Computed values

- BaCdAsF [P4/nmm], +1% uniaxial strain along [001]: r2SCAN mean atomic volume 23.8 Å³/atom
- GaInSSe [R3m], +1.5% uniaxial strain parallel to [11-20]: r2SCAN+D3(BJ) electron effective mass 0.15 mₑ
- AsPtSr [P63/mmc]: PET-OMat-S (machine-learned potential) lowest Γ-point phonon frequency excluding acoustic modes (imaginary reported as negative) 48.13 cm^-1
- Cu2HfMgSe4 [P-3m1]: revPBE DOS within ~0.2 eV of EF 0.453 states/eV per atom
- O13Pb4Sb2Zr2 [Imm2]: PBE0@PBE computed band gap Eg 3.25 eV
- strontium nitride chloride [R-3m], (0001) plane strained biaxially by -1%: PBEsol strain component in the direction normal to (0001) 0.643 %
- CrMoO6 [Pm]: PBE+D3(BJ) computed lowest direct bandgap 2.326 eV
- Hg4SSeTe2 [Cm]: Stillinger-Weber (force field) lowest Γ-point phonon frequency excluding acoustic modes (imaginary reported as negative) 41.70 cm^-1
- O6SnSr2Zr [Amm2]: LDA (remark: doubtful: it includes the strain energy of another functional's geometry) heat of formation -3.18 eV per atom
- KVSe2 [R3m]: rSCAN DOS within ~0.2 eV of EF 0.983 states/eV per atom, average Fermi velocity 0.980 10⁵ m/s, near-EF spin polarization 100 %, maximum local spin moment 1.961 Bohr magnetons
- AlTa4Te8 [F-43m]: r2SCAN (remark: doubtful) DOS within ~0.4 eV of EF 0.430 states/eV per atom
- ordered Ga0.5Al0.5As [P3m1], using the GaAlP2 cell parameters: PBE average distance from each atom to its closest neighbor 2.383 Å, mean distance between the arsenic site and the 4 closest atoms 2.384 Å
- HfS4V, 2D sheet, uniaxially strained in-plane by +0.8%, normal to a shortest lattice vector: PBE work function 5.91 eV
- gallium(III) antimonide [P4/mmm]: PBE DOS within ~0.2 eV of EF 0.414 states/eV per atom
- Ca2O6TiV [P4/mmm], under an applied pressure of 3 GPa: HSE06 (remark: doubtful) maximum local spin moment 0.773 Bohr magnetons
- Bi3Ge4ScTe10 [Pm]: r2SCANh (remark: doubtful: the step to a band edge, which was taken from another method's bands, may not hold here) computed lowest direct bandgap 1.093 eV
- AlGa5In2P8 [P3m1], +1% uniaxial strain parallel to [1-100]: PBEsol computed band gap Eg 0.59 eV
- ordered Si0.1Ge0.9 [Imm2], (100) in-plane biaxial strain of -1.5%, no out-of-plane cell relaxation: GFN1-xTB (tight binding) E_strain 5.779 meV per atom, mean in-plane normal stress in the tension-positive convention -2.633 GPa
- SnSi3O8 [C2], +2% biaxial strain in the (001) plane: PET-OMat-S (machine-learned potential) mean atomic volume 16.9 Å³/atom
- zinc-blende aluminum monophosphide [F-43m]: PET-OMAD-S+D3(BJ) (machine-learned potential) mean atomic volume 20.0 Å³/atom
- Ni2P4Zr9 [P4/mbm]: PBE magnetization M 0.00 μ_B/atom
- AlAsGaN [Pmm2], +1.5% uniaxial strain parallel to [100]: LDA average Fermi velocity 3.738 10⁵ m/s, E_strain 0.722 meV per atom, uniaxial tensile stress (negative in compression) 0.698 GPa
- SiGe [Imm2], +1% biaxial strain in the (010) plane: PBEsol maximum first-shell bond length around silicon 2.417 Å, strain component in the direction normal to (010) -0.450 %
- Pb2TiSnO6 [Pmm2], -1.5% biaxial strain in the (100) plane: MACE-MPA-0 (machine-learned potential) mean atomic volume 13.5 Å³/atom
- BIn6N8Sc [P-42m]: MACE-MPA-0 (machine-learned potential) lowest Γ-point phonon frequency excluding acoustic modes (imaginary reported as negative) 85.58 cm^-1
- Fe3P [I-4]: PBEsol lattice parameter a 8.897 Å, lattice constant c 4.314 Å, density 7.723 g/cm3, average distance from each atom to its closest neighbor 2.230 Å, shortest Fe–neighbor distance in the first coordination shell 2.211 Å, maximum first-shell bond length around iron 2.877 Å [experimental value: a = 9.102, c = 4.459 Å (295 K, powder X-ray diffraction), density = 7.11 g/cm³ (Fe3P type)]
- MnNi3 [P-6m2]: r2SCAN DOS within ~0.2 eV of EF 0.903 states/eV per atom, average Fermi velocity 3.203 10⁵ m/s, near-EF spin polarization -65.56 %, maximum local spin moment 3.541 Bohr magnetons [experimental value: MnNi3 (Pm-3m): ordered moment = 3.5 μB (for Mn, roughly)]
- Mn3NPd [Pm-3m], using the Mn3NiN cell parameters: rSCAN magnetization M 1.86 μ_B/atom
- diphosphorus pentaselenide [Fdd2]: BLYP electron effective mass 0.52 mₑ
- CGePbSn [Pmm2]: r2SCAN DOS within ~0.2 eV of EF 0.240 states/eV per atom, average Fermi velocity 6.853 10⁵ m/s
- CdSSe4Zn4 [Imm2]: PBE lattice parameter a 4.080 Å, length of lattice vector b 20.35 Å, lattice constant c 5.788 Å, density 4.989 g/cm3, average distance from each atom to its closest neighbor 2.454 Å
- magnesium tin nitride [P3m1], under an applied pressure of 12 GPa: PBEsol lattice parameter a 3.338 Å, lattice constant c 5.362 Å, density 5.490 g/cm3, average distance from each atom to its closest neighbor 1.999 Å